Calculated properties

With r2SCAN, we obtain for NdCu2Al (P63/mmc) (remark: 4f moments left out; the magnetic order is undecided) a magnetic moment of 0.07 μ_B/atom.
Calculations on the (001) surface of Ti2V3C4 (C2/m) with r2SCAN yield a surface energy per unit area of 2.38 J/m2.
Calculations on InBa2SbO6 (Fm-3m) with r2SCANh yield a computed band gap of 2.64 eV.
With r2SCAN, we obtain for the (101) face of Ga2Mn (P-1) a surface energy per unit area of 1.00 J/m2.
Calculations on BiAg3Te4 (C2/m) with r2SCAN+rVV10 yield a heat of formation of -0.09 eV atom⁻¹.
Calculations on AlY3C (Pm-3m) with r2SCAN yield a bulk elastic modulus of 84 GPa.
Calculations on cesium tetrathiotungstate (Pnma) with r2SCAN+rVV10 yield a bulk elastic modulus of 17 GPa.
With r2SCAN, we obtain for BaP3 (C2/m) a shear modulus of 25 GPa and an E-modulus of 64 GPa.
With r2SCAN+rVV10, we obtain for the (100) face of C18H5BO2NSClF10 (P-1) a surface energy per unit area of 0.12 J/m2.
Calculations on Na2BSO4F3 (P-1) with HSE06 yield a computed minimum direct band gap of 8.08 eV.
With r2SCAN, we obtain for Co21Mo2B6 (Fm-3m) a heat of formation of -0.13 eV atom⁻¹.
With r2SCAN+U, we obtain for TiGdNaO4 (Pbcm) a magnetic moment of 0.00 μ_B/atom.
With r2SCAN, we obtain for the (10-11) surface of RbNi2In9 (P6/mmm) (no spin) a work function of 3.48 eV.
Calculations on glaucochroite (MnCaSiO4) with r2SCAN+U yield a highest magnetic moment on any atom of 4.26 μ_B, a spontaneous magnetization of 0.00 T and an energy of the lowest non-ferromagnetic order relative to the ferromagnetic state of -4 meV per magnetic atom.
Calculations on the (120) face of GaNb3Si (Cmmm) with r2SCAN yield a surface energy per unit area of 2.48 J/m2.
With derived from DFT (r2SCAN), we obtain for CdSb2O6 (P-31m) an energy gap Eg of the r²SCAN calculation used as input to G₀W₀ of 2.42 eV.
Calculations on ordered Mg0.75Hg0.25S (P-43m) with r2SCAN yield a magnetic moment of 0.00 μ_B/atom.
Calculations on the (100) face of γ-cuprous iodide (F-43m) (alternative termination) with r2SCAN (remark: may be polar) yield a surface energy per unit area of 0.97 J/m2.
With HSE06, we obtain for Ag2S3 (Fdd2) a heat of formation of -0.03 eV atom⁻¹.
Calculations on La3Ga3Al2SnO14 (P321) with r2SCAN yield a mass per unit volume of 5.62 g/cm³, a signed distance to the hull of all other phases (positive above) of 17 meV atom⁻¹ and an energy of cohesion of 5.98 eV atom⁻¹.
Calculations on La3Ni4Ga4 (I-43m) with r2SCAN yield a magnetic moment of 0.11 μ_B/atom.
With r2SCAN+rVV10, we obtain for Ga4Pb3O12 (P-1) a bulk elastic modulus of 168 GPa.
Calculations on the (310) face of MoHf2Si2 (P4/mbm) with r2SCAN yield a surface energy per unit area of 2.50 J/m2.
Calculations on GaTi2N MAX phase with r2SCAN yield a bulk elastic modulus of 172 GPa. In experiments on it, the bulk modulus is 189 GPa (powder, synchrotron XRD in a diamond anvil cell to 50 GPa).